Calculated properties

crystal  symmetry  case  method  remark  result  lab value
Pb4S3Se  I4/mmm, #139  -  PBEsol  -  E_form -0.6 eV atom⁻¹  -
AsB3N2  Cm, #8  -  rev-vdW-DF2  -  bulk modulus 139 GPa  -
InN4Sc3  R-3m, #166  -  PBEsol  -  lattice parameter along the a axis 3.202 Å; lattice constant c 31.04 Å; density 5.527 g/cm^3; average nearest-neighbor distance ⟨dNN⟩ 2.243 Å  -
OSeTlY  Pmm2, #25  -0.8% biaxial strain parallel to (010)  PBE  -  volume 29 Å³/atom  -
Ni6PbSb  P4/mmm, #123  -  PBE  -  lattice parameter along the a axis 3.772 Å; lattice constant c 7.541 Å; density 10.54 g/cm^3; average nearest-neighbor distance ⟨dNN⟩ 2.633 Å  -
TaP  I41md  -2.4% uniaxial strain along [100]  PET-OMAD-S (machine-learned potential)  without LO-TO splitting  highest optical phonon frequency at Γ 398 cm⁻¹  unstrained TaP (I41md): highest zone-centre phonon = 411 cm⁻¹ (single crystal, Raman at room temperature)
SiGe  Pmm2  -  GFN1-xTB (tight binding)  -  Voigt–Reuss–Hill shear modulus 37.94 GPa; modulus of elasticity (Hill average) 97.62 GPa  -
ScAgO3  Pm-3m  -  MACE-MPA-0 (machine-learned potential)  -  E_form -0.9 eV atom⁻¹  -
lead iron tantalate  P4/mmm, #123  -  LAK  not the ground state  magnetization M 0.5 μ_B/atom  -
Bi2CaMg2  P-3m1, #164  -  GW (G₀W₀@PBEsol)  -  calculated band-gap energy 1.0 eV  -
N8Si5Ti  I-4, #82  -  LDA  -  E_form -1.3 eV atom⁻¹  -
Ti8C5  R-3m  +1% biaxial strain in the (0001) plane  r2SCAN  -  D(E) averaged from about 0.4 eV below to about 0.4 eV above EF 0.467 states/eV per atom; total energy per atom referenced to zero strain 3.303 meV atom⁻¹; mean biaxial stress (tension positive) 4.212 GPa  -
WPt2S6  -  sheet  PBE  -  D(E) averaged from about 0.2 eV below to about 0.2 eV above EF 0.624 states/eV per atom  -
Co3Fe  Pm-3m, #221  -  PET-OMat-S (machine-learned potential)  -  Voigt–Reuss–Hill shear modulus 76.07 GPa; modulus of elasticity (Hill average) 200.4 GPa; elastic tensor component C11 234.8 GPa; elastic tensor component C12 156.7 GPa; elastic tensor component C44 118.6 GPa; VRH Poisson's ratio 0.317  -
NbWTi2O8  Immm  -  rSCAN  -  D(E) averaged from about 0.4 eV below to about 0.4 eV above EF 0.502 states/eV per atom  -
BiLi2NbO6  R-3, #148  -  SevenNet-l3i5 (machine-learned potential)  -  Voigt–Reuss–Hill shear modulus 64.58 GPa; modulus of elasticity (Hill average) 164.4 GPa; elastic tensor component C11 210.4 GPa; elastic tensor component C12 67.62 GPa; elastic tensor component C13 87.45 GPa; elastic tensor component C33 181.4 GPa  -